Calculated properties

Crystal & Symmetry & Case & Theory & Remark & Result & measured \\
\hline
C$_{6}$H$_{5}$NO$_{3}$ & P2$_{1}$/m & pressure: 4 GPa & r2SCAN+D3(BJ) & - & cell volume per atom 8.2 Å³/atom & C6H5NO3 (P21/m) at ambient pressure: volume 9.91 Å³/atom (125 K, diffraction) \\
Na$_{2}$PtC$_{6}$N$_{6}$ & P$\bar{3}$1m & ε$_{biax}$ = +1.5% in the (0001) plane, all other strains zero & r²SCAN & doubtful & harmonic average of the effective mass of holes over crystal directions 3.211 mₑ & - \\